Simulation summary

Compound & Space group & Method & Remark & Result & observed \\
\hline
orthorhombic CsMgPuSe$_3$ & Cmcm & r²SCAN+rVV10 shifted to the HSE06 gap & - & long-wavelength limit of the optical refractive index n$_∞$ 2.09; high-frequency dielectric constant ε$_∞$ 4.38; index of refraction n for 589 nm light 2.17; zero-frequency electronic birefringence Δn(0) 0.144; Δn(589 nm) 0.178; constringence 19 & - \\
La2Mn3FeGe4 & P-4m2 & DFT (r2SCAN) & - & shear modulus G 55.2 GPa; Young's modulus E 135 GPa; Poisson's coefficient ν 0.22; density 6.76 g cm⁻³; bulk modulus 81.3 GPa; A^U 0.16 & - \\
monoclinic Ac$_2$Cs$_3$PmTe$_6$ & C2/m & r²SCAN+rVV10 & - & electron m* (∥ b) 0.45 mₑ; electron effective mass at 4° from the a axis 0.46 mₑ; effective mass of electrons at an angle of 4° to the normal of the ab plane 0.63 mₑ & - \\
Ru3GaAl2 & Cmmm & DFT (r2SCAN) & metallic, and in good metals electrons carry most of the heat & B/G ratio 1.97; longitudinal sound velocity 6.51 km/s; v$_t$ 3.59 km/s; average sound velocity 4.00 km/s; T$_{Debye}$ 502 K; κ$_{min}$ 1.4 W/m-K & - \\
NaBaGaS3 & Pnma & hybrid DFT (HSE06) & - & calculated E$_g$ 3.56 eV & - \\
monoclinic AmBr$_6$Rb$_2$ & C2/m & r²SCAN+rVV10 & - & μ_Am 5.36 μB & - \\
orthorhombic AlGaO$_3$ & Pna2$_1$ & r²SCAN+SOC & - & r²SCAN bandgap including SOC 4.35 eV & AlGaO3 (alloy, R-3c): band gap 6.45 eV (film, XPS energy-loss onset) \\
orthorhombic FeIr$_4$Ru & Pmmm & DFT (r2SCAN) & - & magnitude of m$_s$(Fe) with SOC 3.04 μB; net spin magnetic moment including spin–orbit interaction 2.77 μB per formula unit & - \\
monoclinic As$_4$Ni$_3$PdTiZr$_2$ & Pm & DFT (r2SCAN) & - & ⟨V$_{Bader}$⟩(Zr) 13.6 Å³; ⟨V$_{Bader}$⟩(Ti) 10.4 Å³; ⟨V$_{Bader}$⟩(Ni) 13.2 Å³; ⟨V$_{Bader}$⟩(Pd) 17.0 Å³; ⟨V$_{Bader}$⟩(As) 20.5 Å³ & - \\
monoclinic BaMg$_3$Pt$_2$ & C2/m & DFT (r2SCAN) & - & DOS at the Fermi level 0.39 per eV per atom & - \\
triclinic F$_6$MgMn$_4$O$_4$ & P1 & r²SCAN+U & - & main component V$_{zz}$ of the EFG tensor at Mg 1.38 ×10²¹ V/m²; Mg-site field-gradient asymmetry parameter 0.26; Mg NQCC (absolute value) 6.63 MHz; Mg NQR frequency ν$_{NQR}$ (highest line) 1.96 MHz & - \\
triclinic C$_6$H$_3$O$_2$NCl$_2$ & P$\bar{1}$ & hybrid DFT (HSE06) & - & calculated E$_g$ 3.27 eV & - \\
monoclinic As$_4$HfY$_2$Zr & P2/m & DFT (r2SCAN) & - & calculated E$_g$ 0.00 eV & - \\
MoGaAl & P1 & DFT (r2SCAN) & - & elastic constant C$_{45}$ 23.7 GPa; elastic constant C$_{46}$ 13.4 GPa; elastic constant C$_{56}$ 4.5 GPa & - \\
GaPoCl & Pnnm & r²SCAN shifted to the HSE06 gap+SOC & - & long-wavelength limit of the optical refractive index n$_∞$ 2.72; high-frequency dielectric constant ε$_∞$ 7.38; index of refraction n for 589 nm light 3.24; zero-frequency electronic birefringence Δn(0) 0.549; Δn(589 nm) 1.108; direct optical absorption onset E$_{onset}$ at 1 μm⁻¹ 1.62 eV & - \\
NbMnAl2 & P4/mmm & r²SCAN+SOC & - & magnetocrystalline anisotropy K 0.36 MJ/m³; magnetocrystalline anisotropy energy 0.14 meV per magnetic atom & - \\